Computed values

Formula  Symmetry  System  Theory  Formation energy [eV per atom]  expt.
Bi4GeTe7  No. 164  -  r2SCAN+D4  -0.2  formation enthalpy -191 kJ/mol (quantitative DTA)
MnRaO2  No. 63  -  r2SCAN+rVV10  -2.4  -
NiMnAs  No. 186  -  DFT (PBE)  -0.2  -
Cu2Co15Y2  No. 166  -  r2SCAN meta-GGA  -0.1  -
Cs2CuO3  Cmcm  -  r2SCAN+rVV10  -1.0  -
Pb2CdCa3  No. 164  -  r2SCAN meta-GGA  -0.6  -
YLi2RbF6  No. 12  -  r2SCAN meta-GGA  -3.6  -
MnBr2  No. 162  -  r2SCAN meta-GGA  -1.2  MnBr2 (hexagonal, P-3m1): formation enthalpy -384.9 kJ/mol (298 K)
WO2I2  No. 44  -  r2SCAN+rVV10  -1.4  -
MgBe2Se3  Cmc21  -  r2SCAN+rVV10  -1.1  -
Sr2Pt2Sn  C2/c  -  r2SCAN meta-GGA  -1.0  -
ReNaO3  No. 14  -  r2SCAN meta-GGA  -1.8  -
AuAcTe  No. 62  -  r2SCAN meta-GGA  -1.4  -
Lu2PbSe4  No. 12  -  r2SCAN+rVV10  -1.7  -
Ca3Pu2Pb3  P63/mcm  -  r2SCAN+rVV10  -0.5  -
SnEr2Sb2  No. 129  -  r2SCAN meta-GGA  -0.9  -
BiCsF6  No. 148  -  DFT (PBE)  -2.2  -
In2Rh2CaNa  No. 11  -  r2SCAN meta-GGA  -0.4  -
Zr3Te4S  No. 166  -  r2SCAN meta-GGA  -1.2  -
TlSnI3  Cmcm  -  r2SCAN+rVV10  -0.6  -
TlBeSiF7  P3m1  -  r2SCAN0  -3.2  -
CrTiO4  Cmmm  -  DFT (PBE)  -2.4  -
Nb4TaSi2B  No. 46  treated as non-magnetic  DFT (PBE)  -0.7  -
NaMn2AcO6  Fm-3m  -  r2SCAN meta-GGA  -2.5  -
Pd2CsAs2  No. 139  -  r2SCAN meta-GGA  -0.5  -
Li4Mg2Ru2O9  C2/m  -  r2SCAN meta-GGA  -2.0  -
In2HgSeS3  No. 11  -  r2SCAN+rVV10  -0.6  -
Fe3Ni8S12  No. 162  -  r2SCAN meta-GGA  -0.5  -
As2TeSe2  No. 8  -  r2SCAN+D4  0.0  -
V3Fe2CoO8  No. 166  -  r2SCAN meta-GGA  -2.1  -
OsYB2  No. 62  -  r2SCAN meta-GGA  -0.6  -
Na4Ag3Cl7  R-3m  -  r2SCAN+rVV10  -1.5  -